First-principles data

crystal & space group & case & experiment & method & remark & result \\
\hline
tetragonal Pt-Ni-Pb compound PtNi$_2$Pb & #119 & - & - & PBEsol & - & volume 14.5 Å³ per atom \\
monoclinic Y$_2$Hf$_2$O$_7$ (yttrium hafnium oxide) & #12 & - & - & HSE06 & - & computed band gap 5.98 eV \\
Si3Sn & I4/mmm & - & - & r2SCAN & - & volume 18.0 Å³ per atom \\
orthorhombic CsMgCuSe$_2$ (cesium magnesium copper selenide) & #67 & - & - & PBEsol & - & mean electron mass 0.37 electron masses \\
monoclinic Rb$_2$AcYTe$_2$S$_2$ & #10 & - & - & PBEsol+SOC & doubtful: it includes the strain energy of another functional's geometry & energy of formation -1.58 eV per atom \\
LiVS3 & Cm & - & - & optB88-vdW & - & transverse speed of sound in a polycrystal 1.911 km/s; elastic Debye temperature 229.1 K \\
RbCd3ZnPAs2 & Pmm2 & - & - & r2SCAN & - & volume 25.4 Å³ per atom \\
rhombohedral Zr$_3$TaC$_2$N$_2$ & #166 & - & - & SCAN+rVV10 & - & energy of formation -1.49 eV per atom \\
orthorhombic AgHSe & #39 & - & - & rVV10 & - & lowest optical phonon at the zone centre (negative if imaginary) 47.27 cm⁻¹ \\
rhombohedral Ta-Ir-Co compound Ta$_2$IrCo$_3$ & #166 & - & - & PBEsol & without LO-TO splitting & top optical phonon 364 cm⁻¹ \\
ScNi5 & F-43m & - & - & PBEsol & - & Poisson's ratio (Hill average) 0.296; longitudinal speed of sound in a polycrystal 6.213 km/s; transverse speed of sound in a polycrystal 3.342 km/s; elastic Debye temperature 486.4 K \\
rhombohedral CsAuF$_6$ (cesium gold fluoride) & #166 & biaxially strained by +1% in the (0001) plane, cell otherwise fixed & unstrained CsAuF6 (R-3): highest zone-centre phonon 640 cm⁻¹ (powder, infrared absorption) & PBEsol & without LO-TO splitting & top optical phonon 614 cm⁻¹ \\
rhombohedral LaIrAs$_2$ (lanthanum iridium arsenide) & #166 & - & - & PBEsol & - & elastic constant C33 149.9 GPa; elastic constant C44 77.53 GPa; Poisson's ratio (Hill average) 0.281; longitudinal speed of sound in a polycrystal 4.617 km/s; transverse speed of sound in a polycrystal 2.549 km/s; elastic Debye temperature 311.7 K \\
orthorhombic Hf$_2$ZrTiO$_8$ (hafnium zirconium titanium oxide) & #35 & - & - & mBEEF & - & computed smallest direct gap 3.117 eV \\
rhombohedral K$_3$RbCdAs$_2$ (potassium rubidium cadmium arsenide) & #160 & - & - & r2SCAN+D3(BJ)-ATM & - & mean electron mass 0.26 electron masses \\
monoclinic Rb$_2$PbCd$_2$Te$_4$ (rubidium lead cadmium telluride) & #12 & - & - & r2SCAN+rVV10 & - & hole mass (harmonic mean over directions) 0.653 m_e \\
cubic CdO (cadmium oxide) & #225 & biaxially strained by +2.4% in the (001) plane, cell otherwise fixed & - & BLYP & - & density of states within about 0.2 eV of the Fermi level 0.299 states/eV per atom; mean Fermi velocity 2.027 10⁵ m/s; energy relative to the unstrained cell 12.89 meV/atom; mean in-plane stress, positive in tension 5.488 GPa \\
hexagonal SnCdSe$_2$ (tin cadmium selenide) & #186 & with the lattice vectors of SnZnSe$_2$ & - & sX-LDA & doubtful: the gap is so narrow that the bands may be crossed or inverted & computed band gap 0.11 eV \\
bcc Nb & - & +1% equibiaxial strain in (001) & unstrained Nb (Im-3m): band gap 0 eV (a metal, no gap) & vdW-DF-cx & - & computed band gap 0.00 eV \\
Mo2CuAl & P4/mmm & - & - & EAM (force field) & doubtful: the cell is unstable against strain in DFT & elastic constant C11 123.3 GPa; elastic constant C12 123.7 GPa; elastic constant C13 85.74 GPa; elastic constant C33 122.0 GPa; elastic constant C44 47.65 GPa \\
ZrTaSnTe6 & P3m1 & - & - & HSE06+D3(BJ) & - & elastic constant C33 64.54 GPa; elastic constant C44 20.96 GPa; Poisson's ratio (Hill average) 0.247 \\
tetragonal MgAs$_2$ (magnesium arsenide) & #98 & - & - & PET-OMat-S (machine-learned potential) & - & energy of formation -0.30 eV per atom \\
Cu3Sn4 & C2/m & +1.12% shear strain between [100] and [010] & - & PBEsol & - & lowest optical phonon at the zone centre (negative if imaginary) 67.60 cm⁻¹ \\
monoclinic VP$_2$ (vanadium phosphide) & #12 & - & - & r2SCAN & - & lowest optical phonon at the zone centre (negative if imaginary) 223.9 cm⁻¹ \\